Calculated properties

formula & space group & case & method & remark & result & measured \\
\hline
W2MoGeSi5 & #8 & +1% biaxial strain parallel to (001) & r²SCAN & - & cell parameter a 7.949 Å; b-axis length 4.613 Å; unit-cell edge length c 7.901 Å; volumetric mass density 8.972 g cm⁻³; mean nearest-neighbor separation 2.596 Å; shortest bond length from W to its first coordination sphere 2.574 Å & - \\
4H-ZnS & P63mc & +1.6% biaxial strain in the (0001) plane, other dimensions held & PBEsol & without LO-TO splitting & highest phonon wavenumber at q = 0 (without LO–TO splitting) 326 cm⁻¹ & unstrained ZnS (F-43m): highest zone-centre phonon 276.9 cm⁻¹ (inelastic neutron scattering at room temperature) \\